DFT results

Compound, Space group, System, measured, Method, Remark, Result
marcasite-type FeSe2, Pnnm, -, -, HSE06 with spin–orbit coupling, -, Seebeck coefficient α at 900 K without doping 182 μV/K
t-LaNbO4, -, W_Nb, -, r2SCAN with HSE06 band edges, -, emission linewidth at 300 K for hole capture by the 0 charge state 0.72 eV
Ta2O5, Pmmn, -, -, r²SCAN, -, rms atomic displacement of tantalum per Cartesian direction at 298 K 0.058 angstrom; rms atomic displacement of oxygen per Cartesian direction at 298 K 0.090 angstrom
EuMg2Sb2, P-3m1, -, "Néel temperature = 8 K (by heat capacity, on a single crystal), Curie-Weiss temperature = 3.9 K (from the magnetic susceptibility, on a single crystal)", r2SCAN+U, -, TN 5.4 K; magnetic ordering temperature in the mean-field approximation 6.5 K; Curie–Weiss θ 1.6 K; magnon bandwidth W 0.68 meV
RbEuMnO3, Cmcm, -, -, r2SCAN+U shifted to the HSE06 gap, -, RI at 589 nm 0.63
C10H8MnO6, C2/c, -, -, r2SCAN with spin–orbit coupling, -, magnetocrystalline anisotropy constant 0.0063 MJ/m³; MAE 0.010 meV per magnetic atom
NbAu2/β-Ga2O3(-201) Schottky junction, -, -, -, r2SCAN with HSE06 band edges, this method failed its lab check, n-type SBH 0.49 eV; p-type SBH 3.70 eV
KGeH, P2_1/m, -, -, r2SCAN+rVV10 shifted to the HSE06 gap, -, optical absorption coefficient for vertical transitions at a wavelength of 589 nm 12 per μm
epsilon-InSe, P-6m2, -, -, r2SCAN+rVV10 and r2SCAN, -, m_pol (holes) 0.29 m_0
KIrHCl6, P1, -, -, r2SCAN+rVV10 shifted to the HSE06 gap, -, RI at 589 nm 1.41
Ba2ZnBiP, P2_1/m, -, -, HSE06 with spin–orbit coupling, -, undoped electrical conductivity over relaxation time at 300 K 1.1e-05 ×10¹⁸ per Ω m s
TaMnIrZn, I-4m2, Mössbauer hyperfine parameters of 193Ir, -, r²SCAN, -, Mössbauer quadrupole splitting of iridium -0.04 mm/s; EFG tensor eigenvalue Vzz for Ir -0.26 ×10²¹ V/m²; electric field gradient asymmetry η at the iridium nucleus 0.00
SrMg5Sb4, P-3m1, p-type conduction, -, HSE06 with spin–orbit coupling, -, peak thermoelectric power factor per relaxation time at 300 K for a thermopower magnitude of 100 μV/K or more 2.7 ×10¹⁰ W/(m K² s)
Sc2(CN2)3, R-3c, for T = 600 K, -, r²SCAN, -, lattice heat conductivity 4.4 W/mK; lattice thermal conductivity without isotope scattering 4.4 W/mK; lattice thermal conductivity of a polycrystal with 100 nm grains 3.6 W/mK; phononic thermal diffusivity 1.8 mm²/s; heat-capacity-weighted anharmonic phonon linewidth as a percentage of frequency 3.9
ZnAuF6, R-3, -, -, r²SCAN, -, magnitude of e²qQ/h at the Au site 303 MHz; highest zero-field quadrupole resonance frequency of the Au nuclei 152 MHz
Sr2MnN2, C2/m, -, -, r2SCAN with spin–orbit coupling, -, local orbital moment on Mn with [−0.07 0 1] as the spin quantisation axis 0.008 Bohr magnetons